HSE06 run on ordered SnSe0.5Te0.5 (R-3m), neutral tellurium vacancy, 28-atom cell finished: maximum local spin moment = 0.000 μ_B
PBE run on IrCo2Al (Immm) finished: DOS near EF (about ±0.2 eV) = 1.016 states/eV per atom, Fermi velocity averaged over the Fermi surface = 2.375 10⁵ m/s, spin polarization near EF = -54.75 %, maximum local spin moment = 1.578 μ_B
MS2 run on 1T-PtSe2, two-dimensional crystal, 1 layer finished: computed bandgap energy = 1.49 eV [experiment: PtSe2 (P-3m1): band gap = 1.1 eV (film, 2 layers, 77 K, scanning tunnelling spectroscopy)]
PBEsol run on NiCuAl (P3m1), (11-20) surface plane, 4.0 Å film finished: DOS near EF (about ±0.2 eV) = 0.762 states/eV per atom